Calculated properties

compound; symmetry; functional; volume [Å³ per atom]; experiment
zinc-blende AlP; -; r²SCAN+rVV10; 20; -
Cu2HgSnSe4; I-4; r²SCAN+rVV10; 24; Cu2HgSnSe4 (I-42m): volume 24.25 Å³/atom (diffraction)
samarium tantalum oxide Sm3TaO7; Cmcm; HSE06; 14; -
barium iridium oxide Ba4Ir2O9; P-62m; r2SCAN; 17; -
RbBC4N4; I41/a; r²SCAN+rVV10; 18; -
Nb5In; P4/mmm; r2SCAN; 19; -
defect chalcopyrite ZnAl2Se4; -; HSE06; 24; volume 23.58 Å³/atom (diffraction)
V3CSe; Cmcm; r2SCAN; 13; -
potassium lanthanum oxide KLaO2; R-3m; HSE06; 19; volume 18.49 Å³/atom (diffraction)
Fe-Al compound Fe7Al; P4/mmm; r2SCAN; 12; -
Rb2HgCl2F2; I4/mmm; optB86b-vdW; 25; -
Mg-Fe-Ir compound MgFeIr; Imma; r2SCAN; 15; -
iron gallium germanide Fe15GaGe4; P4/mmm; r2SCAN; 12; -
HfRh2Au; P4/mmm; r2SCAN; 16; -
dysprosium vanadium oxide DyVO3; Pnma; r2SCAN; 11; -
Ta2Ni7; C2/m; r2SCAN; 12; -